Calculated properties

Calculations on In3 N2 Sb1 [P31m, no. 157] (-1% uniaxial deformation along [0001]) with DFT (PBEsol) yield a volume of 20.6 Å³/atom. Calculations on FeNi4Zn2Sn intermetallic [P4/mmm, no. 123] with DFT (LDA) (remark: not the ground state) yield a formation energy of -0.13 eV/atom. Calculations on Fe3ZnCd2 intermetallic [P4/mmm, no. 123] with DFT (r2SCAN) yield a formation energy of 0.23 eV/atom. With hybrid DFT (HSE06), we obtain for Rb2PbTe2 (rubidium lead telluride) [Ibam, no. 72] (+0.75% biaxial strain parallel to (001)) (remark: doubtful) an electron effective mass of 0.93 m_e. Calculations on Ta2NbIr3Ga3 intermetallic [Ama2, no. 40] with OFR2 (remark: doubtful: it includes the strain energy of another functional's geometry) yield an energy relative to the Amm2 order with 0% unlike pairs of -0.078 meV/atom. Calculations on K2CrSe2 (potassium chromium selenide) [Ibam, no. 72] with r2SCAN+rVV10 (remark: not the ground state) yield a magnetic moment of 0.80 μB/atom. Calculations on C18H10Cl2N2O4 [P21/c, no. 14] (P = 1.5 GPa) with SCAN+rVV10 yield a volume of 9.1 Å³/atom. Experimentally, C18H10Cl2N2O4 (P21/c) at ambient pressure has a volume of 10.73 Å³/atom (300 K, diffraction). With r2SCAN+D3(BJ), we obtain for Ge1 S1 Se3 Sn1 [P21/m, no. 11] a formation energy of -0.33 eV/atom. With DFT (r2SCAN), we obtain for Al2 S3 Se3 Zr2 [Pm, no. 6] a mean distance from the Al site to its 6 nearest neighbours of 2.509 Å. With r2SCAN+rVV10, we obtain for Cl2 O2 Pb2 Zn1 [C2/m, no. 12] (-1.5% biaxial strain parallel to (001)) a longest distance from Cl to its first shell of neighbours of 2.691 Å and a strain normal to the (001) plane of 1.631 %. With hybrid DFT (HSE06), we obtain for Ag3 In1 O8 P2 [C2/m, no. 12] (under biaxial strain of +3% in the (001) plane, other dimensions fixed) a computed smallest direct gap of 3.196 eV, a hole mass (harmonic mean over directions) of 2.472 m_e, an energy relative to the unstrained cell of 13.48 meV/atom and a mean in-plane stress, positive in tension of 5.675 GPa. With r2SCAN+rVV10, we obtain for C14H8Se2 [Pbca] (at 4 GPa) an electron effective mass of 1.39 m_e. Calculations on Ti5Te4 (titanium telluride) [I4/m, no. 87] with r2SCAN+rVV10 (remark: doubtful: the average over energy may be far from the value at the Fermi level itself, and can even change the other way) yield a density of states within about 0.2 eV of the Fermi level of 0.724 states/eV per atom. Calculations on O6 Sr1 Te1 Zr1 [P312, no. 149] (P = 9 GPa) with DFT (PBEsol) (remark: doubtful) yield a hole mass (harmonic mean over directions) of 1.376 m_e. With DFT (PBEsol), we obtain for Pd8Al intermetallic [I4/mmm, no. 139] a reflectance at 589 nm of 66.54 %, a refractive index at 589 nm of 2.087, an extinction coefficient at 589 nm of 3.928, a refractive index at 193 nm of 0.943 and an extinction coefficient at 193 nm of 1.521. Calculations on K2NiCl4 (potassium nickel chloride) [I4/mmm, no. 139] with AM05 yield a computed band gap of 0.00 eV.